Computed values

With WC, we obtain for W3TaSi8 (Cmmm, #65) (remark: doubtful: the k-mesh, or the interpolation on it, may be too coarse) a density of states within about 0.4 eV of the Fermi energy of 0.234 states/eV per atom.
Calculations on luzonite Ga3AlAs4 (P-43m, #215) with GFN1-xTB (tight binding) yield an empirical Vickers hardness estimate of 3.754 GPa, a polycrystalline P-wave velocity of 4.140 km/s, a vt (polycrystal) of 2.286 km/s and a Debye temperature from elastic wave velocities of 265.2 K.
In experiments on CuAl0.5Ga0.5O2 (alloy, R-3m), the band gap is 2.84 eV (optical absorption). With HSE06, we obtain for AlGaCu2O4 (C2/m, #12) a calculated band-gap energy of 2.96 eV.
When Fe4Ta2O9 (P-3c1) is measured, a = 5.232, c = 14.238 Å (trigonal corundum-derived, 296 K, powder XRD). With GGA-PBE, we obtain for Fe4Ta2O9 (P-3c1) a unit-cell edge length a of 5.212 Å, a length of lattice vector c of 14.34 Å, a ρ of 7.178 g cm⁻³, an avg. NN distance rNN of 1.996 Å, a shortest Ta–X distance (X in the first shell) of 1.922 Å and a maximum distance from Ta to its first-shell neighbors of 2.141 Å.
Calculations on alpha-yttrium trialuminide (ε_biax = -1.2% in the (0001) plane) with LDA yield a calculated band-gap energy of 0.00 eV.
Calculations on Ni2PdPtGe4 (Pm, #6) with LDA yield a density of states within about 0.2 eV of the Fermi energy of 0.283 states/eV per atom.
Calculations on Nb2CSi (Pmmn, #59) (12 GPa) with PW91 yield a density of states within about 0.2 eV of the Fermi energy of 0.527 states/eV per atom.
Calculations on Al2GaInO6 (R32, #155) (R32 configuration, 100% heteroatomic pairs) with GGA-PBEsol yield a relative energy vs. R3 ordering of 29.79 meV atom⁻¹.
With GGA-PBEsol, we obtain for Ga2YLuO6 (Imm2, #44) (at the lattice parameters of LuYAl2O6) (remark: without LO-TO splitting) a top zone-centre optical mode of 806 cm⁻¹.
With PET-OMat-S (machine-learned potential), we obtain for VAlTe4 (I-4, #82) a C44 of 9.16 GPa.
Calculations on CdHgS2 (P3m1) (+2% uniaxial strain along [11-20]) with GGA-PBEsol yield a strain averaged over the two transverse directions of -0.750 %.
Calculations on Al2RuLa3O9 (P4/mmm, #123) with LAK (remark: doubtful: it includes the strain energy of another functional's geometry) yield a formation enthalpy of -3.20 eV atom⁻¹.
With PET-OMAD-S (machine-learned potential), we obtain for Nb5C2N3 (R-3m) (remark: without LO-TO splitting) a top zone-centre optical mode of 654 cm⁻¹.
Calculations on a 2D sheet of CoCl2 (cobaltous chloride) (-0.75% uniaxial strain along the shortest lattice vector) with SevenNet-0 (machine-learned potential) (remark: without LO-TO splitting) yield a top zone-centre optical mode of 225 cm⁻¹.
With GGA-PBE, we obtain for Ni12Ca2As4P3 (P-6, #174) a magnetic moment per atom of 0.00 μB/atom.
Experimentally, LaLuO3 (perovskite, Pnma) has an optical gap of 5.6 eV. Calculations on LaLuO3 (C2/m) with HSE06@PBE yield a calculated band-gap energy of 5.68 eV.